LiBO2 in R-3m
functional: DFT-HSE06
calculated lowest direct bandgap: 10.35 eV
experimental value: LiBO2 (P21/c): optical gap 7.56 eV (vacuum-UV transmission cutoff)

LiTl2VO4 in Cmc21
functional: r²SCAN+rVV10
theoretical density: 6.88 g cm⁻³
energy relative to competing phases: 40 meV per atom
atomization energy per atom: 4.78 eV per atom

Rb4Cr2I7Br2 in Cmm2
functional: r²SCAN+U
remark: the magnetic order is undecided
maximum magnetic moment on an individual atom: 3.56 μB
volume magnetization μ0M: 0.00 T
energy by which FM order is favored over the best competing order: -2 meV per magnetic atom

Na6BiH2Cl in Pmn21
functional: r²SCAN+rVV10
formation energy per atom: -0.70 eV per atom

Be7BP3 in R3m
functional: DFT-r2SCAN
calculated lowest direct bandgap: 0.42 eV

Lu3Zn2P3S2 in R3m, no spin
functional: r²SCAN+rVV10
formation energy per atom: -1.45 eV per atom

La2MgTiO6 in P21/c
functional: r²SCAN, from the elastic constants
vL (polycrystal): 6.79 km s⁻¹
polycrystalline transverse sound velocity: 3.87 km s⁻¹
elastic Debye temperature: 555 K

RaSc2Se4 in Pnma
functional: r²SCAN+rVV10
shear modulus μ: 35 GPa
Young's modulus (Y): 88 GPa

TiNbO2 in R-3m
functional: DFT-PBE
theoretical density: 5.99 g cm⁻³
energy relative to competing phases: 43 meV per atom
atomization energy per atom: 6.90 eV per atom
density of states at the Fermi energy: 0.46 per eV per atom

NiScAsO6 in P312, compare: mixture
functional: DFT (LDA)
calculated Eg (LDA): 1.07 eV

ordered Na0.5Li0.5BO2 in P-1
functional: DFT-r2SCAN
theoretical density: 2.36 g cm⁻³
atomization energy per atom: 5.76 eV per atom

MgNi(CN)2 in R-3m
functional: DFT-HSE06
calculated energy gap: 0.00 eV

filled beta-cristobalite-type CsTaN2 in Fd-3m
functional: DFT-PBE
formation energy per atom: -0.91 eV per atom

TlF in Pbcm
functional: DFT-HSE06
calculated lowest direct bandgap: 4.49 eV
theoretical density: 7.34 g cm⁻³
experimental value: density 8.23 g/cm³ (277 K)

Eu2AuAs in R-3m
functional: DFT-PBE
mean atomic volume: 29.7 Å³ per atom

Sr2MgP2 in P21/c
functional: DFT-r2SCAN
r2SCAN high-frequency relative permittivity: 6.91

β2-Na2ThF6
functional: DFT-r2SCAN
shear modulus μ: 29.1 GPa
Young's modulus (Y): 75 GPa

spinel CdAl2O4
functional: r²SCANh
calculated energy gap: 4.32 eV

RuIr2B2 in P63/mmc
functional: DFT-r2SCAN
density of states at the Fermi energy: 0.51 per eV per atom

RaMgI4 in I41/a
functional: HSEsol
formation energy per atom: -1.55 eV per atom

Cs3NiO2(O2)2 in C2/m
functional: r²SCAN+U
maximum magnetic moment on an individual atom: 0.78 μB
volume magnetization μ0M: 0.00 T
energy by which FM order is favored over the best competing order: -4 meV per magnetic atom

RbLi2AsS4 in I-42m
functional: DFT-HSE06
calculated energy gap: 2.98 eV

NaSrBiF6 in P3
functional: DFT-HSE06
calculated lowest direct bandgap: 6.97 eV

RbBaBi in P63/mmc
functional: r²SCAN+rVV10
formation energy per atom: -0.93 eV per atom